Tl2Hg3S4 (space group C2/c, monoclinic) was studied in OFR2, where its theoretical least direct gap equals 1.81 eV. defect chalcopyrite HgGa2Se4 was studied in B3LYP, where its lattice constant a equals 5.947 Å and its lattice constant c equals 11.101 Å. Experiment gives HgGa2Se4 (I-4) a = 5.715, c = 10.78 Å (defect chalcopyrite, 298 K). B1 SmTe (4f electrons treated as valence) was studied in RPBE, where its magnetic moment equals 3.00 μB/atom. Within r2SCAN+D4, cubic BaZrO3 (space group Pm-3m, cubic) is found to have a highest phonon at Γ with LO-TO splitting of 697 cm⁻¹. Within vdW-DF-cx, Cs2AgBiBr6 (space group Fm-3m, cubic) is found to have a lattice constant a of 11.234 Å. Experimentally, Cs2AgBiBr6 (Fm-3m) has a = 11.27 Å (cubic double perovskite, single crystal, single-crystal X-ray diffraction). marcasite-type RuSb2 (space group Pnnm, orthorhombic) was studied in HSE06, corrected for spin-orbit coupling, where its theoretical least direct gap equals 0.93 eV. In experiments on it, the smallest direct gap is 0.79 eV (orthorhombic marcasite-type, single crystal, along c, infrared reflectivity). Sr3Cr2O8 (space group R-3m, rhombohedral) was studied in PBE0, where its volume equals 13.9 Å³/atom. As measured, it has a volume of 13.89 Å³/atom (diffraction). ZnMn2O4 (space group I41/amd) was studied in r2SCAN+D3, where its volume equals 10.7 Å³/atom. When it is measured, the volume is 10.80 Å³/atom (diffraction).